Calculated properties

[GGA-PBEsol] CaPd₄O₈ in R3̄m: mean atomic volume = 14 Å3/atom
[HSE06+D3] germanium tetrabromide in C2/c, at a pressure of 8 GPa: calculated smallest valence-to-conduction band gap at the same k-point = 3.917 eV, hole effective mass (harmonic mean over directions) = 0.602 m_0
[r²SCAN] Ti2Ir3Ru3 in P-3m1: bulk modulus B0 = 278 GPa
[SCAN] Sc₂TiO₅ in Cmcm, +2.4% isotropic strain within the (001) plane: calculated smallest valence-to-conduction band gap at the same k-point = 3.566 eV
[HSE] Rb₂CrCl₂Br₂ in I4/mmm, ↑↓↑↓ spin stacking of (101) planes: maximum site-projected spin moment = 3.673 μ_B
[GGA-PBEsol] V₄CoSe₈ in C2/m: mean atomic volume = 17 Å3/atom
[PBE0] C₁₀H₅Cl₂NO₂ in P1̄, at a pressure of 2 GPa: calculated smallest valence-to-conduction band gap at the same k-point = 4.438 eV
[r²SCAN] LaRu₁₂B₆ in R3̄m: mean atomic volume = 12 Å3/atom
[GGA-PBEsol] CuPtNiGa in P4/nmm, at the lattice parameters of PtAuNiGa: DOS near EF (about ±0.2 eV) = 0.482 states/eV per atom
[MACE-MPA-0 (machine-learned potential)] PbGeAs₂ in I4̄2d (remark: doubtful: it relaxed to a cell whose proportions differ from the given one's by over 8%): lowest zone-center optical phonon frequency (negative if imaginary) = 31.08 1/cm
[MS0] C₄H₆Cl₁₀Ge₄ in P1̄, uniaxial [010] strain of -0.5%: calculated electronic band gap = 4.6 eV
[r²SCAN] Pb₃Cu₂Zn₂P₄ in P3̄m1: E_form = -0.1 eV atom⁻¹
[MS-B86bl] Sn₄PbCdSe₆ in C2/m: mean atomic volume = 27 Å3/atom
[r²SCAN] RhPdAs in P4/nmm, +1.6% uniaxial strain along [100]: mean atomic volume = 16 Å3/atom
[PET-MAD-S 1.6 (machine-learned potential)] V₂Au₃ in I4/mmm: mean atomic volume = 16 Å3/atom
[r2SCAN+D3(BJ)] C₆H₁₆ClN in P31c, at a pressure of 2 GPa: mean atomic volume = 7 Å3/atom; vs experimental value: C6H16ClN (P31c) at ambient pressure: volume = 8.60 Å³/atom (120 K, diffraction)